DFT results

At the Boltzmann equation in PET-MAD, on a structure that the potential relaxed and DFT didn't level, PtPbO₃ (space group Cmcm) (temperature: 300) shows a mean lattice thermal conductivity at 300 K by the Boltzmann equation in a learned potential of 17.25 W/(m K), a lattice thermal conductivity in its best direction at 300 K by the Boltzmann equation in a learned potential of 33.28 W/(m K), a lattice thermal conductivity in its worst direction at 300 K by the Boltzmann equation in a learned potential of 4.53 W/(m K), a ratio of the best direction's lattice thermal conductivity to the worst's at 300 K by the Boltzmann equation in a learned potential of 7.35, a mean lattice thermal conductivity with one isotope of each element at 300 K by the Boltzmann equation in a learned potential of 17.37 W/(m K) and a mean width of the phonons, as a share of their frequency, at 300 K by the Boltzmann equation in a learned potential of 0.9 %.

At the r2SCAN meta-GGA level, PbP₂O₆ (space group C2) shows a magnetic moment of 0.00 μB/atom.

According to r2SCAN meta-GGA, BiSCl (space group Pnma) has a hole mass in the heaviest direction of 1.73 mₑ, a holes' distance to the next band at their edge of 0.00 eV, an electrons' least distance to the next band, among the states near their edge of 0.02 eV, a holes' least distance to the next band, among the states near their edge of 0.00 eV and a limited density-of-states mass of the electrons in r2SCAN of 1.54 mₑ.

According to rev-vdW-DF2, Ti₂LaNaO₆ (space group R3) has a density of 5.06 g/cm³.

At the r2SCAN meta-GGA level, RhYSr₃O₆ (space group R3̄c) shows a density of 5.85 g/cm³, an energy above competing phases of -56 meV/atom and a cohesive energy of 5.73 eV/atom.

According to PET-OMAD, harmonic (on a structure that the potential relaxed and DFT didn't), C49 HfGe₂ (element: Ge) has a lowest optical phonon at Γ (negative if imaginary) by a learned potential of 82 cm⁻¹, a highest phonon at Γ without the LO shift by a learned potential of 242 cm⁻¹, a lowest phonon among the waves that double the cell (negative if imaginary) by a learned potential of 55 cm⁻¹, a most imaginary phonon (negative, or 0 if there is none) by a learned potential of 0 cm⁻¹, a top of the phonon spectrum by a learned potential of 243 cm⁻¹ and a mean phonon frequency by a learned potential of 150 cm⁻¹.

According to GW (G0W0@r2SCAN), BaLiPO₄ (space group P31c) (start: r²SCAN) has a theoretical band gap of 7.52 eV.

According to r2SCAN meta-GGA, Ru₆Sc₂C (space group Fm3̄m) has a width of the hyperbolic range of photon energy of 0.00 eV, a chroma C* of 17, a lightness L* of 82, a redness a* of -7, a yellowness b* of 15 and a least plasma energy over polarisations of 4.68 eV.

At the r2SCAN meta-GGA level, Mg2RuH6 (space group R-3) shows a formation energy of -0.40 eV/atom.

According to r2SCAN meta-GGA, Ce₂SbON (space group Cmme) (temperature: 300) has a share of the heat-carrying phonons' scattering that is by four-phonon collisions at 300 K by the Boltzmann equation in r2SCAN of 10 % and a free path beyond which half of the heat is carried at 300 K by the Boltzmann equation in r2SCAN of 27.5 nm.

According to r2SCAN, from the optical spectrum, Cd₅HgMg₂Li₂ (space group R3̄m) has a plasma energy of the free electrons of 6.59 eV.

According to r2SCAN meta-GGA, Ga₂Ca₄As₂S₃ (space group P3̄m1) has a magnetic moment of 0.00 μB/atom.

According to r2SCAN meta-GGA, CsZn₂BO₃F₂ (space group R32) has an electronic permittivity by r2SCAN of 2.31.

According to r2SCAN meta-GGA, OsCoTi₂ (space group Fm3̄m) has a density of 10.16 g/cm³, a cohesive energy of 6.16 eV/atom and a states at Fermi level of 0.51 per eV per atom.

According to DFT (PBE), AlTi₂C MAX phase (space group P6₃/mmc) has a volume of 14.0 Å³/atom.

According to a calculation of effective masses (r2SCAN on HSE06's structure, without spin-orbit coupling), ZnSiN2 (space group Pmc21) has a mean hole mass of 1.24 mₑ, a density-of-states mass of the electrons of 0.33 mₑ, an electron mass in the lightest direction of 0.34 mₑ, an electron mass in the heaviest direction of 0.34 mₑ, an electrons' distance to the next band at their edge of 2.13 eV and a density-of-states mass of the holes of 2.95 mₑ.

In experiments on HfO2 (P21/c), the volume is 11.53 Å³/atom (diffraction). According to DFT-LDA, HfO2 (space group Pmn21) has a volume of 10.8 Å³/atom.

According to a learned potential, at 300 K with vibrations, on a structure that the potential relaxed and DFT didn't, Cu₃TlTe₃ (space group Fmmm) has a volume at 300 K with vibrations by a learned potential of 25.14 Å³ per atom.

At the r2SCAN+rVV10 level, Hg₂MgKP (space group P4/nmm) shows a width of the hyperbolic range of photon energy of 0.72 eV, a chroma C* of 12, a lightness L* of 70, a redness a* of 3, a yellowness b* of 12 and a least plasma energy over polarisations of 1.64 eV.

According to r2SCAN meta-GGA, PdRh₄Mg₂B₂As (space group P4/mbm) has a magnetic moment of 0.00 μB/atom.

At the r2SCAN meta-GGA level, VZr₂Sb (space group I4̄2m) (non-spin-polarized) shows a formation energy of -0.31 eV/atom.

According to r2SCAN+rVV10, Bi2Br3Cl3 (space group R32) has a magnetic moment of 0.00 μB/atom.

According to r2SCAN+rVV10, NbO₂F (space group Cc) has a magnetic moment of 0.00 μB/atom.

According to the Wannier-Mott model (on r2SCAN's masses and permittivity), ZrLi₂N₂ (space group P3̄m1) has a radius of the exciton by the Wannier-Mott model of 9.1 Å and a binding energy of the exciton by the Wannier-Mott model of 0.119 eV.